First-principles data

ZrNbTa2Si4 (space group Pmmm), 6 GPa
functional: PBEsol
longest distance from Si to its first shell of neighbours: 2.989 Å
change in volume: -3.348 %

A15 Nb3Ge (space group Pm-3n), +2% biaxial strain in the (110) plane
functional: LDA
volume: 16.5 Å³/atom
lab value: unstrained Nb3Ge (Pm-3n): volume = 17.25 Å³/atom (diffraction)

antifluorite lithium sulfide, +2% (001) biaxial strain, out-of-plane dimension fixed
functional: LDA
calculated smallest direct gap: 3.925 eV

monoclinic InGaO3 (space group C2/m), at 5 GPa
functional: PBE
volume: 12.4 Å³/atom
lab value: InGaO3 (P63/mmc) at ambient pressure: volume = 11.42 Å³/atom (diffraction)

Zr2CSi (space group Pmc21), same cell size and shape as Ti2CSi
functional: PBEsol
density of states within about 0.2 eV of the Fermi level: 0.151 states/eV per atom

HfN (space group Fm-3m), on the lattice of NbN
functional: PBEsol
remark: without LO-TO splitting
highest zone-center phonon frequency: 588 cm-1

PrAu2Al2 (space group P4/nmm), ε_biax = -0.75% in the (110) plane
functional: SevenNet-l3i5 (machine-learned potential)
energy relative to the unstrained cell: 0.663 meV/atom
mean in-plane stress, positive in tension: -0.676 GPa

ordered Sc0.5Ga0.5N (space group P4/mmm)
functional: r2SCAN
volume: 10.6 Å³/atom

face-centered cubic titanium
functional: LDA
bulk modulus: 125 GPa
lab value: Ti (phase not stated): bulk modulus = 109 GPa (120 K)

Li2MgPb (space group Fm-3m), same cell size and shape as Li2CdPb
functional: MACE-MPA-0 (machine-learned potential)
lowest optical phonon at the zone centre (negative if imaginary): 109.3 cm⁻¹

SbBr3 (antimony tribromide) (space group R-3)
functional: LDA+SOC
calculated smallest direct gap: 2.061 eV

Ni5Cd4Ga (space group P4/m)
functional: PET-OMat-S (machine-learned potential)
remark: without LO-TO splitting
highest zone-center phonon frequency: 232 cm-1

IrCuAl (space group F-43m)
functional: PBEsol
lowest optical phonon at the zone centre (negative if imaginary): 181.0 cm⁻¹

MoAs (space group I41md)
functional: MACE-MPA-0 (machine-learned potential)
elastic constant C44: 86.40 GPa

ordered YSc0.5In1.5N3 (space group C2), ε = +2.4% along [001], all other strain components zero
functional: PBEsol
remark: doubtful
hole mass (harmonic mean over directions): 0.501 m_e

ordered Ba0.5Sr0.5ZrO3 (space group Fm-3m)
functional: rSCAN
remark: doubtful: it includes the strain energy of another functional's geometry
formation energy: -3.62 eV/atom